Simulation summary

1. Hg₅Zn₂Se₂Te₅ (space group Cm, no. 8): r²SCAN50 calculated largest gap near E_F 2.012 eV, calculated E_gap (HOMO-LUMO) 2.012 eV
2. Pt₁₂PdIn₃ (space group P4/mmm, no. 123), neutral point defect Pd_{In} (site 2 of 2), 32-atom host supercell: PBEsol mean density of states in a window of roughly ±0.4 eV centred on E_F 0.925 states/eV per atom
3. Ge3Si (space group Pmc21), neutral Ge vacancy (site 2 of 3), 32-atom cell: GFN1-xTB (tight binding) (remark: doubtful: a label or description may not fit the structure that was computed) calculated E_gap (HOMO-LUMO) 0.000 eV
4. α-TiAu: LDA mean density of states in a window of roughly ±0.4 eV centred on E_F 0.612 states/eV per atom
5. Mo₄Ru₆CoNi (space group Cm, no. 8): r2SCAN density ρ 11.17 g/cm^3, ⟨d_NN⟩ 2.618 Å, unit cell dimension a 26.13 Å, unit-cell parameter b 2.721 Å, unit cell dimension c 4.710 Å, β angle of the conventional unit cell 100.4 deg
6. Ta₃Au₂ (space group I4/mmm, no. 139): WC mean density of states in a window of roughly ±0.2 eV centred on E_F 0.605 states/eV per atom
7. NaLi₄NBr₂ (space group R3̄m, no. 166), (112̄0)-oriented surface, 9.5 Å thin film: r²SCAN+D3(BJ)-ATM VBM depth below vacuum 3.43 eV
8. SrPtCuAl₅ (space group Imm2, no. 44), neutral point defect Alᵢ, 32-atom supercell, referenced to the pure elements: vdW-DF3-opt1 (remark: doubtful: it includes the strain energy of another functional's geometry) defect formation energy 1.90 eV
9. EuAl2Ge2 (space group P-3m1), (11-20) surface, 4.2 Å film: r2SCAN specific surface energy 0.90 J m-2
10. TaZn₃ (space group P6₃/mmc, no. 194), point defect Nb_{Ta} (site 2 of 2), 1 of 12 replaced: r2SCAN substitution energy E_sub -0.41 eV
11. TiTaMo₂ (space group P4mm, no. 99), neutral point defect Hᵢ, 32-atom host supercell: PBEsol mean density of states in a window of roughly ±0.4 eV centred on E_F 0.935 states/eV per atom
12. Sc₅CoNi₄ (space group P4/mmm, no. 123): MACE-MPA-0 (machine-learned potential) atomic volume 15.8 Å³ per atom
13. CrTiWN3 (space group P3m1), neutral W vacancy, 24-atom cell: r2SCAN mean density of states in a window of roughly ±0.4 eV centred on E_F 0.608 states/eV per atom
14. MgRh₂Pt (space group P4/mmm, no. 123), point defect Ru_{Rh}, 1 of 16 replaced: HSE06 substitution energy E_sub 0.95 eV
15. Sr₂AgSn₅ (space group I4mm, no. 107), point defect Ge_{Sn} (8-fold site), 1 of 20 replaced: r2SCAN mean density of states in a window of roughly ±0.4 eV centred on E_F 0.374 states/eV per atom
16. KYIn₂I₆ (space group R3, no. 146), neutral point defect V_{I} (4-fold site), 30-atom host supercell: DSH calculated E_gap (HOMO-LUMO) 2.097 eV, cell spin magnetic moment 1 μ_B, largest on-site spin moment 0.323 μ_B
17. SiTe2 (space group P21/c): HSE06+D3 calculated E_g 1.59 eV
18. LuAgTe₂ (space group P3̄m1, no. 164): r2SCAN unit cell dimension a 4.308 Å, unit cell dimension c 6.983 Å
19. LaNiO₃ (space group R3̄c, no. 167): HSE06 (remark: doubtful: the k-mesh, or the interpolation on it, may be too coarse) mean density of states in a window of roughly ±0.4 eV centred on E_F 0.088 states/eV per atom
20. Ti₄PtZn (space group P4/mmm, no. 123), (101)-oriented surface, 8.9 Å thin film: HSE06 calculated E_g 0.00 eV
21. YMoN₃ (space group Pmc2₁, no. 26): r²SCAN+D3(BJ) formation energy from the elements -1.13 eV/atom
22. HfSe₄ (space group P4/mcc, no. 124): r2SCAN atomic volume 24.9 Å³ per atom
23. V₅Mo (space group C2/m, no. 12), (110)-oriented surface, 11.0 Å thin film: HSE06 workfunction 3.93 eV
24. Pb4SnSe4Te (space group Cm): HSE12s calculated E_g 0.56 eV [experiment: Pb4SnSe4Te (alloy, Fm-3m): band gap 0.14 eV (300 K, handbook value)]